{"formula": "tetragonal ordered Sn0.25Si0.25Ge0.5", "sg": "P-4m2, No. 115", "case": "+3.6% axial strain along [001] at fixed cross-section", "xc": "DFT-PBE", "lowest ω_opt(Γ) (< 0 if imaginary) [cm⁻¹]": 51.19}
{"formula": "tetragonal NaMn2InTe4", "sg": "I-42m, No. 121", "case": "+4.5% strain applied along the [110] axis", "xc": "DFT-PBE", "maximum spin magnetic moment on a single atom [μB]": 4.145, "E_strained − E_unstrained [meV atom⁻¹]": 4.839, "uniaxial stress (+ tensile, − compressive) [GPa]": 1.029}
{"formula": "monoclinic YSc2Ga3N6", "sg": "C2, No. 5", "xc": "DFT (LDA)", "CBM effective mass [mₑ]": 0.46}
{"formula": "rhombohedral MgSc", "sg": "R-3m, No. 166", "xc": "WC", "density of states within about 0.4 eV of the Fermi energy [states/eV per atom]": 1.073}
{"formula": "monoclinic ordered In0.6Ga0.4As", "sg": "Cm, No. 8", "case": "ε_biax = -3% in the (100) plane", "xc": "SCAN", "theoretical VBM–CBM gap [eV]": 0.00}
{"formula": "orthorhombic FeCoB2", "sg": "Pmn2_1, No. 31", "case": "-3% strain applied along the [010] axis", "xc": "DFT-PBEsol", "a-axis length [Å]": 3.025, "length of lattice vector b [Å]": 5.059, "c lattice constant [Å]": 3.951, "volumetric mass density [g/cc]": 7.493, "average nearest-neighbor distance [Å]": 1.952, "minimum first-shell distance around Fe [Å]": 2.083}
{"formula": "TaSiCSn", "sg": "P3m1", "xc": "CHGNet 0.3.0 (machine-learned potential)", "mean atomic volume [A^3/atom]": 17.1}
{"formula": "monoclinic SmPb2VO6", "sg": "C2/c, No. 15", "xc": "PBE+U", "a-axis length [Å]": 10.19, "length of lattice vector b [Å]": 5.715, "c lattice constant [Å]": 10.32, "angle between the a and c axes of the conventional cell [°]": 107.8}
{"formula": "trigonal Hg3Cd3SeTe5", "sg": "P3m1, No. 156", "xc": "PET-OMat-S (machine-learned potential)", "bulk modulus [GPa]": 34}
{"formula": "Ti2WCu3", "sg": "P3m1", "case": "at 15 GPa", "xc": "DFT-PBEsol", "mean atomic volume [A^3/atom]": 12.9}
{"formula": "rhombohedral B2NP", "sg": "R3m, No. 160", "xc": "DFT-PBEsol", "bulk modulus [GPa]": 223}
{"formula": "bütschliite K2CaC2O6", "measured": "volume = 13.80 Å³/atom (diffraction)", "xc": "DFT-PBEsol", "mean atomic volume [A^3/atom]": 13.6}
{"formula": "hexagonal WTaTe4", "sg": "P-6m2, No. 187", "xc": "DFT-PBEsol", "density of states within about 0.2 eV of the Fermi energy [states/eV per atom]": 0.527}
{"formula": "orthorhombic GeBi2SeTe3", "sg": "Imm2, No. 44", "xc": "PET-OMat-S (machine-learned potential)", "mean atomic volume [A^3/atom]": 35.3}
{"formula": "cubic barium titanium oxide", "sg": "Pm-3m, No. 221", "case": "ε_biax = -0.75% in the (001) plane", "measured": "unstrained BaTiO3 (Pm-3m): band gap = 3.41 eV (thermal gap from high-temperature equilibrium conductivity (above 600 C), conductivity minimum vs PO2)", "xc": "DFT-r2SCAN", "theoretical direct gap Eg,dir [eV]": 2.263}
{"formula": "cubic ordered Mg0.75Cd0.25O", "sg": "Pm-3m, No. 221", "case": "ε_biax = -0.5% in the (111) plane", "xc": "DFT-PBE", "remark": "doubtful", "hole conductivity effective mass (directional harmonic mean) [mₑ]": 0.734}
{"formula": "AlBN2", "sg": "P3m1", "xc": "GW (G0W0@PBE)", "theoretical VBM–CBM gap [eV]": 5.52}
{"formula": "Au2In2Bi", "sg": "P3m1", "xc": "DFT-r2SCAN", "mean atomic volume [A^3/atom]": 24.9}
{"formula": "MnVAs2", "sg": "P-3m1", "xc": "DFT (LDA)", "net spin moment [μB/atom]": 0.72}
{"formula": "tetragonal Hf2AgCd", "sg": "P4mm, No. 99", "case": "ε_biax = +3% in the (001) plane", "xc": "PET-OMAD-S (machine-learned potential)", "lowest ω_opt(Γ) (< 0 if imaginary) [cm⁻¹]": 86.96}
{"formula": "rhombohedral AgLiSb2Br12", "sg": "R-3m, No. 166", "case": "at 5 GPa", "xc": "DFT-PBEsol", "remark": "doubtful", "density of states within about 0.4 eV of the Fermi energy [states/eV per atom]": 0.334}
{"formula": "orthorhombic magnesium metasilicate perovskite", "xc": "RPBE", "remark": "doubtful: it includes the strain energy of another functional's geometry", "ΔE relative to Pbcn [meV atom⁻¹]": 266.5}
{"formula": "hexagonal ordered Cd0.5Zn0.5Se", "sg": "P6_3mc, No. 186", "case": "ε_biax = -3% in the (0001) plane", "xc": "Stillinger-Weber (force field)", "E_strained − E_unstrained [meV atom⁻¹]": 18.49, "half-trace of the in-plane stress tensor (compression negative) [GPa]": -3.905}
{"formula": "Ca5Ga2As6", "sg": "Pbam", "case": "-2.4% biaxial strain in the (100) plane", "measured": "unstrained Ca5Ga2As6 (Pbam): volume = 23.90 Å³/atom (diffraction)", "xc": "PET-OMAD-S (machine-learned potential)", "mean atomic volume [A^3/atom]": 22.4}
{"formula": "monoclinic Cu2InAlO4", "sg": "P2/m, No. 10", "xc": "DFT-HSE06", "theoretical direct gap Eg,dir [eV]": 2.475}
{"formula": "Y3Sc2InN6", "sg": "P3m1", "xc": "DFT-PBE", "volumetric mass density [g/cc]": 5.760, "average nearest-neighbor distance [Å]": 2.361, "a-axis length [Å]": 3.370, "c lattice constant [Å]": 16.28, "⟨dNN⟩ (In site, 6-fold coordination) [Å]": 2.370}
{"formula": "orthorhombic MgAl3B8", "sg": "Pmmm, No. 47", "case": "ε_biax = +2.4% in the (001) plane", "xc": "PET-MAD-S 1.6 (machine-learned potential)", "remark": "without LO-TO splitting", "highest optical phonon frequency at Γ [cm⁻¹]": 888}
{"formula": "tetragonal barium dioxide", "case": "-1% strain applied along the [100] axis", "xc": "DFT-HSE06", "theoretical direct gap Eg,dir [eV]": 3.752}
{"formula": "orthorhombic ordered TiSi0.5Ge1.5", "sg": "C222_1, No. 20", "xc": "DFT-r2SCAN", "mean atomic volume [A^3/atom]": 15.4}
{"formula": "B2 TaRu", "xc": "DFT-PBEsol", "enthalpy of formation [eV/atom]": -0.24}
{"formula": "trigonal InGa2As2Sb", "sg": "P3m1, No. 156", "xc": "MACE-MPA-0 (machine-learned potential)", "mean atomic volume [A^3/atom]": 27.9}
{"formula": "vanadium(III) oxide bromide", "case": "ultrathin sheet, +0.75% equibiaxial in-plane strain", "xc": "DFT-r2SCAN", "conduction band minimum below the vacuum level [eV]": 5.32}